PW91 predicts that monoclinic HfO2 (+2% (001) biaxial strain) has a cell volume per atom of 12.0 A^3/atom. When unstrained HfO2 (P21/c) is measured, the volume is 11.53 Å³/atom (diffraction).
SevenNet-0 (machine-learned potential) predicts that Zr2Pb3O7 (space group I4/mmm) has a cell volume per atom of 15.7 A^3/atom.
PBEsol predicts that ordered Mg0.25Cd0.75O (space group P3m1) has a cell volume per atom of 15.3 A^3/atom.
PBE predicts that C54 TiSi2 (space group Fddd) (+2.4% biaxial strain in the (001) plane) has a cell volume per atom of 14.8 A^3/atom. As measured, unstrained TiSi2 (Fddd) has a volume of 14.14 Å³/atom (diffraction).
LDA predicts that CuSiO3 (space group Pmn21) (P = 0.5 GPa) has a cell volume per atom of 11.3 A^3/atom. In experiments on CuSiO3 (R-3) at ambient pressure, the volume is 15.50 Å³/atom (diffraction).
PBEsol gives PtCo3Si8 (space group Pmmm) a cell volume per atom of 13.3 A^3/atom.
MACE-MPA-0 (machine-learned potential) predicts that Pd3Ni5 (space group I4/mmm) (+1% (001) biaxial strain) has a cell volume per atom of 12.8 A^3/atom.
PBE gives Mn3SnN (space group R-3m) a cell volume per atom of 12.7 A^3/atom.
PBEsol gives GeSi5N8 (space group I-4) (+4.5% biaxial strain in the (100) plane) a cell volume per atom of 10.3 A^3/atom.
PBEsol gives Mn2Sb (space group P4/nmm) (ferromagnetically ordered) a cell volume per atom of 15.7 A^3/atom. Experiment gives Mn2Sb (P4/nmm) a volume of 18.17 Å³/atom (diffraction).
PET-MAD-S 1.6 (machine-learned potential) gives AlPtBa (space group P-6m2) a cell volume per atom of 27.2 A^3/atom.
MACE-MPA-0 (machine-learned potential) gives MnCaOS (space group Pmmm) a cell volume per atom of 18.7 A^3/atom.
r²SCAN+D3(BJ) gives Mg3CdS2Se2 (space group Cmm2) a cell volume per atom of 24.6 A^3/atom.
PBE gives SnZnO2 (space group Pm) (P = 8 GPa) a cell volume per atom of 13.7 A^3/atom.
GFN1-xTB (tight binding) predicts that cubic TiO2 (space group Fm-3m) has a cell volume per atom of 9.0 A^3/atom. Experimentally, TiO2 (P42/mnm) has a volume of 10.40 Å³/atom (diffraction).
PBEsol predicts that ordered Ge0.3Si0.7 (space group Imm2) (+0.8% (001) biaxial strain) has a cell volume per atom of 21.0 A^3/atom.
GFN1-xTB (tight binding) gives WZ InAs (-1.5% (0001) biaxial strain) a cell volume per atom of 27.6 A^3/atom. When unstrained InAs (F-43m) is measured, the volume is 27.79 Å³/atom (diffraction).
PBE+D3(BJ) gives PbSiAs2 (space group R3m) a cell volume per atom of 28.4 A^3/atom.
PBE predicts that AlGaMgO4 (space group Imma) (-1% (001) biaxial strain) has a cell volume per atom of 10.2 A^3/atom.
PET-OMat-S (machine-learned potential) predicts that MgTi2O4 (space group Fd-3m) has a cell volume per atom of 11.2 A^3/atom.
PBE+D3(BJ) predicts that MoNbS4 (space group P-6m2) (ε_[11-20] = +1.5%, uniaxial) has a cell volume per atom of 18.1 A^3/atom.
MACE-MPA-0 (machine-learned potential) gives TaSi2 (space group P6/mmm) a cell volume per atom of 15.0 A^3/atom. When TaSi2 (P6422) is measured, the volume is 14.47 Å³/atom (diffraction).
PBEsol gives Al2NP (space group P3m1) (ε_[1-100] = +2.4%, uniaxial) a cell volume per atom of 15.1 A^3/atom.
MACE-MPA-0 (machine-learned potential) predicts that SnCs2GeI6 (space group P4/m) has a cell volume per atom of 46.4 A^3/atom.
SevenNet-0+D3(BJ) (machine-learned potential) predicts that RbCl (space group Pm-3m) (+3% biaxial strain in the (111) plane) has a cell volume per atom of 31.4 A^3/atom. As measured, unstrained RbCl (Fm-3m) has a volume of 35.60 Å³/atom (diffraction).
WC gives MgZnO2 (space group P3m1) (-1.5% biaxial strain in the (0001) plane) a cell volume per atom of 11.7 A^3/atom.
r²SCAN gives Nb2LiKO6 (space group R3) a cell volume per atom of 12.5 A^3/atom.
MACE-MPA-0+D3(BJ) (machine-learned potential) predicts that AlInCdO4 (space group R3m) (-1.6% (11-20) biaxial strain) has a cell volume per atom of 12.3 A^3/atom.
PBEsol gives CaTaB4C4 (space group P4/m) a cell volume per atom of 9.0 A^3/atom.
PBE gives Co22Ta2SmEr (space group Cm) a cell volume per atom of 12.6 A^3/atom.
SevenNet-l3i5 (machine-learned potential) gives V3Sr4O10 (space group I4/mmm) a cell volume per atom of 12.8 A^3/atom.
MS2 gives cubic LaAlO3 (space group Pm-3m) a cell volume per atom of 10.7 A^3/atom. When it is measured, the volume is 11.08 Å³/atom (diffraction).